First-principles data

Task: estimate the MACE-MPA-0 (machine-learned potential) result for monoclinic Mg5SnSTeSe4 in No. 8 (remark: without LO-TO splitting).
Answer: highest optical phonon frequency at Γ 282 cm-1

Q: What does MACE-MPA-0 (machine-learned potential) give for orthorhombic CaAlCuS3 in No. 63 (remark: without LO-TO splitting)?
A: The highest optical phonon frequency at Γ is 327 cm-1.

Task: estimate the MACE-MPA-0 (machine-learned potential) result for rhombohedral ordered Cs1.5K1.5P in No. 166 (remark: without LO-TO splitting).
Answer: highest optical phonon frequency at Γ 208 cm-1

Task: estimate the PET-OMat-S (machine-learned potential) result for hexagonal Na6CuS4 in No. 186 (remark: without LO-TO splitting).
Answer: highest optical phonon frequency at Γ 276 cm-1

Q: What does GGA-PBEsol give for tetragonal ordered Ba0.5Sr0.5Cl2 in No. 123 (remark: without LO-TO splitting)?
A: The highest optical phonon frequency at Γ is 199 cm-1.

Task: estimate the CHGNet 0.3.0 (machine-learned potential) result for tetragonal UIr2Ge2 in No. 139 (+2% biaxial strain in the (001) plane) (remark: not the ground state; without LO-TO splitting).
Answer: highest optical phonon frequency at Γ 244 cm-1

Q: What does r2SCAN+D3(BJ) give for rhombohedral CS14 in No. 166 (at 3 GPa) (remark: without LO-TO splitting)?
A: The highest optical phonon frequency at Γ is 1552 cm-1.

Task: estimate the SevenNet-l3i5 (machine-learned potential) result for hexagonal RbKLiSb in No. 187 (remark: without LO-TO splitting).
Answer: highest optical phonon frequency at Γ 257 cm-1

Task: estimate the MACE-MPA-0 (machine-learned potential) result for SrGe3Te4 in Pm (remark: without LO-TO splitting).
Answer: highest optical phonon frequency at Γ 172 cm-1

Q: What does PET-OMat-S (machine-learned potential) give for monoclinic Mg2Co2Si3 in No. 12 (remark: without LO-TO splitting)?
A: The highest optical phonon frequency at Γ is 422 cm-1.

Task: estimate the PET-MAD-S 1.6 (machine-learned potential) result for orthorhombic KGaTe2 in No. 66 (remark: without LO-TO splitting).
Answer: highest optical phonon frequency at Γ 237 cm-1

Task: estimate the GGA-PBEsol result for rhombohedral Sc4Ag2PdAl in No. 166 (remark: without LO-TO splitting).
Answer: highest optical phonon frequency at Γ 282 cm-1

Q: What does PET-OMat-S (machine-learned potential) give for trigonal Ir5Ni2Si2Ge2 in No. 156 (remark: without LO-TO splitting)?
A: The highest optical phonon frequency at Γ is 363 cm-1.

Q: What does EAM (force field) give for cubic Ta3Pd in No. 223 (remark: without LO-TO splitting)?
A: The highest optical phonon frequency at Γ is 206 cm-1.

Task: estimate the r²SCAN result for monoclinic Mg2Sb2O7 in No. 12 (remark: without LO-TO splitting).
Answer: highest optical phonon frequency at Γ 967 cm-1

Task: estimate the GGA-PBEsol result for high-temperature La2WO6 (-2.25% biaxial strain in the (001) plane, other dimensions held) (remark: without LO-TO splitting).
Answer: highest optical phonon frequency at Γ 901 cm-1

In experiments on SiO2 (rutile (stishovite), P42/mnm), the highest zone-centre phonon is 967 cm⁻¹ (Raman scattering).
Q: What does r²SCAN give for cubic SiO2 in No. 230 (remark: without LO-TO splitting)?
A: The highest optical phonon frequency at Γ is 1221 cm-1.

Task: estimate the MACE-MPA-0 (machine-learned potential) result for monoclinic RhCu5 in No. 10 (remark: without LO-TO splitting).
Answer: highest optical phonon frequency at Γ 243 cm-1

Task: estimate the SevenNet-l3i5 (machine-learned potential) result for tetragonal Sc2AgGa2 in No. 127 (remark: without LO-TO splitting).
Answer: highest optical phonon frequency at Γ 243 cm-1

Task: estimate the PET-OMAD-S (machine-learned potential) result for rhombohedral BeHgZn2Te4 in No. 160 (remark: without LO-TO splitting).
Answer: highest optical phonon frequency at Γ 468 cm-1

Q: What does WC give for rhombohedral CsK2Au3Sb2 in No. 166 (remark: without LO-TO splitting)?
A: The highest optical phonon frequency at Γ is 192 cm-1.

Q: What does PET-OMat-S (machine-learned potential) give for tetragonal Ti4RuCo4Ni in No. 123 (remark: without LO-TO splitting)?
A: The highest optical phonon frequency at Γ is 336 cm-1.

Q: What does MACE-MPA-0 (machine-learned potential) give for tetragonal Al2GeS in No. 122 (remark: without LO-TO splitting)?
A: The highest optical phonon frequency at Γ is 378 cm-1.

Q: What does rVV10 give for monoclinic C4H12Br4CuN2 in No. 15 (at 12 GPa) (remark: without LO-TO splitting)?
A: The highest optical phonon frequency at Γ is 3153 cm-1.